Calculated properties

DFT-LDA gives ReB2 (P63/mmc) an average DOS within approximately ±0.4 eV of the Fermi level of 0.368 states/eV per atom.
HSE06 hybrid DFT predicts that CaYZn2 (Fm-3m) has a computed band-gap energy of 0.0 eV.
r2SCAN meta-GGA gives Au2SbAsS4 (P1) (-1% biaxial strain in the (010) plane) a cell volume per atom of 26 Å³/atom.
PBEsol on HSE06 bands+SOC gives Al4P3As (P-4m2) (-1% biaxial strain in the (001) plane) a mean electron mobility in the plane of strain at room temperature of 590.8 cm² V⁻¹ s⁻¹.
DFT (PBEsol) gives ZnZrO3 (R3c) a static k value of 33.
TM gives TlScF6 (R-3) (+2.4% uniaxial strain parallel to [0001]) a strain-induced change in total energy of 0.980 meV per atom and a uniaxial tensile stress (negative in compression) of 1.048 GPa.
r2SCAN meta-GGA gives La3SnO (Pm-3m) an electron-phonon coupling strength λ of 0.771 and an electronic mean free path at room temperature of 2.743 nm.
PET-MAD-S 1.6 (machine-learned potential) predicts that CdSc3Ag2 (P4/mmm) (remark: without LO-TO splitting) has a highest-frequency Γ mode without LO–TO splitting of 205 cm-1.
AM05 predicts that Na2InScSeS3 (Pm) has a hole effective mass mh* harmonically averaged over directions of 0.476 m_0.
r2SCAN meta-GGA predicts that chalcopyrite AgGaSe2 (I-42d) (+2.4% uniaxial strain along [110]) has a cell volume per atom of 25 Å³/atom. In the lab, unstrained AgGaSe2 (I-42d) shows a volume of 24.42 Å³/atom (diffraction).
vdW-DF-C09 predicts that MoIr2Al (P4/mmm) (remark: doubtful: it includes the strain energy of another functional's geometry) has a ΔHf of -0.6 eV atom⁻¹.
DFT-LDA predicts that CaZnGa2Si (Imm2) has an average DOS within approximately ±0.2 eV of the Fermi level of 0.226 states/eV per atom.
r2SCAN meta-GGA gives Zr2InMg (P4/mmm) (at the lattice parameters of Zr2InAl) a computed band-gap energy of 0.0 eV.
RS-DDH predicts that YHOSe (P21/m) has a computed band-gap energy of 3.5 eV.
optB88-vdW predicts that Ba4H4At3Cl (I4mm) has a mixing energy relative to BaHAt and BaHCl in the P4/nmm structure of 27.67 meV per atom.
HSE06 hybrid DFT predicts that V2Co3Ni (Cmmm) (at 5 GPa) has a computed band-gap energy of 0.0 eV.
rev-vdW-DF2 gives B82-Zr2Al (P63/mmc) (remark: without LO-TO splitting) a highest-frequency Γ mode without LO–TO splitting of 297 cm-1.
DFT-LDA predicts that HfCuGa (P-6m2) has a ΔHf of -0.5 eV atom⁻¹.
HLE16 gives KMgCuSe2 (P2/c) a computed band-gap energy of 3.5 eV.
rev-vdW-DF2 predicts that AlB2N3 (Cm) (at a pressure of 16 GPa) has a computed band-gap energy of 2.6 eV.
PET-OMAD-S (machine-learned potential) predicts that RbTlBa2Cl6 (R3) (remark: without LO-TO splitting) has a highest-frequency Γ mode without LO–TO splitting of 211 cm-1.
DFT (PBEsol) predicts that tetragonal TiIr has an incompressibility of 250 GPa.
r2SCAN+rVV10 predicts that Ni2CuIn4 (I4/mmm) (remark: doubtful) has an average DOS within approximately ±0.2 eV of the Fermi level of 0.363 states/eV per atom.
PET-OMat-S (machine-learned potential) predicts that Ti2SeS (Imma) (at the lattice parameters of Zr2SeS) (remark: without LO-TO splitting) has a highest-frequency Γ mode without LO–TO splitting of 298 cm-1.